Benchmark for hexagonal YH3 (P-3c1)

### Bulk modulus
| source | value | notes |
|---|---|---|
| expt. | 71.9 GPa | hexagonal (hcp metal sublattice), pressure derivative 5.0, equation of state fit |
| r²SCAN | 82 GPa | calculated |

### Band gap
| source | value | notes |
|---|---|---|
| expt. | 2.8 eV | optical gap |
| r²SCAN | 0.07 eV | calculated |
| GW (G0W0 from HSE06) | 1.18 eV | calculated |
| HSE | 0.37 eV | calculated |

### Volume
| source | value | notes |
|---|---|---|
| expt. | 9.57 Å³/atom | diffraction |
| r²SCAN | 9.56 Å³/atom | calculated |

### Density
| source | value | notes |
|---|---|---|
| expt. | 3.946 g/cm³ | hexagonal |
| r²SCAN | 3.99 g/cm³ | calculated |

### Formation energy
| source | value | notes |
|---|---|---|
| expt. | -64 kcal/mol, or -0.694 eV/atom | formation enthalpy, 298.15 K |
| expt. | -265.7 kJ/mol, or -0.6884 eV/atom | formation enthalpy, hexagonal, 298 K |
| r²SCAN | -0.713 eV/atom | calculated |